Simulation summary

compound  space group  system  theory  computed bandgap [eV]  experimental value
columbite-type tin dioxide  -  -  rVV10  1.35  SnO2 (Pbcn): band gap 3.74 eV (film, optical transmission)
CdF<sub>6</sub>Tl<sub>2</sub>Zn  P4/mmm, no. 123  at 3 GPa  LDA  3.40  -